[GGA-PBEsol] Li2AgAl3Te6 (P31m): calculated energy band gap = 0.35 eV
[PBEsol+SOC] hexagonal NaIrTe2 (P63/mmc) (remark: doubtful: the gap is so narrow that the bands may be crossed or inverted): calculated energy band gap = 0.12 eV
[LAK] orthorhombic Ta2Al5Co (Cmmm) (remark: not the ground state): calculated energy band gap = 0.00 eV
[HSE] InGa2Zn (R-3m): calculated energy band gap = 0.00 eV
[HSE12s+SOC] Sr4Mg2Sb3As (Cm): calculated energy band gap = 1.25 eV
[AM05] trigonal SnGe7C4 (P3m1), [11-20] axis strained uniaxially by +1%: calculated energy band gap = 0.00 eV
[GGA-PBEsol] GeSiCSn (R3m): calculated energy band gap = 0.00 eV
[r2SCAN-L] tetragonal MgInZr8Au2 (I4/mmm): calculated energy band gap = 0.00 eV
[HSE] orthorhombic Sr4SnAs (Cmcm): calculated energy band gap = 0.00 eV
[HSE06+D3(BJ)] rhombohedral zirconium(IV) sulfide (R-3m), -1% equibiaxial strain in (0001): calculated energy band gap = 1.56 eV; vs experimental value: unstrained ZrS2 (C6, P-3m1): band gap 1.68 eV (indirect)
[B3PW91] trigonal Cd5ZnS4Se2 (P3m1): calculated energy band gap = 1.99 eV
[LDA] tetragonal ZnBe4Se2Te3 (I-4m2): calculated energy band gap = 1.51 eV
[HSE] HfZrPd4 (F-43m), on the lattice of HfZrNi4: calculated energy band gap = 0.00 eV
[r2SCAN+D3(BJ)-ATM] tetragonal KAlGeO4 (I-4), fixed KAlSiO4 cell: calculated energy band gap = 5.06 eV
[r2SCAN50] orthorhombic GaAl4P2As3 (Imm2): calculated energy band gap = 4.14 eV
[AM05] MgO (Fm-3m), +4.5% shear strain between [001] and [110]: calculated energy band gap = 4.51 eV; vs experimental value: unstrained MgO (Fm-3m): band gap 7.8 eV
[HSE] Mg4S2SeTe (Amm2): calculated energy band gap = 2.53 eV
[BLYP] MoPt2Ni (P4/mmm): calculated energy band gap = 0.00 eV
[LDA] monoclinic BaAgBiS3 (P21/m): calculated energy band gap = 0.70 eV
[BLYP] tetragonal PbGeO4 (P-421m): calculated energy band gap = 0.00 eV
[HSE12] GaAl2P2Sb (I-4m2): calculated energy band gap = 1.84 eV
[HSE] tetragonal MnPtAg (I4mm): calculated energy band gap = 0.00 eV
[B3LYP] orthorhombic ScBiO4 (Cmmm): calculated energy band gap = 1.99 eV
[GGA-PBEsol] orthorhombic Cd2ZnSeTe2 (C222) (remark: doubtful: the gap is so narrow that the bands may be crossed or inverted): calculated energy band gap = 0.07 eV
[HSE06+D3(BJ)] monoclinic Sb4O2S2TeSe (Cm), [010] axis strained uniaxially by +2%: calculated energy band gap = 1.39 eV
[HSE] Sr2NH (P-3m1), on the lattice of Ba2NH: calculated energy band gap = 2.41 eV
[GW (G₀W₀@PBE)] Ba2TlIO6 (R3), on the lattice of Sr2TlIO6: calculated energy band gap = 2.92 eV
[HSE] BeCN2 (I-4m2): calculated energy band gap = 5.00 eV
[RS-DDH] K3AgBr3I (Cm): calculated energy band gap = 5.30 eV
[GW (G₀W₀@r2SCAN)] rhombohedral MgCd2Zn2Te5 (R3m): calculated energy band gap = 1.91 eV
[evGW0@r2SCAN] hexagonal NaAgF2 (P63/mmc): calculated energy band gap = 4.73 eV
[SCAN+rVV10] rhombohedral Mg2SbN (R-3m), fixed Mg2BiN cell: calculated energy band gap = 0.00 eV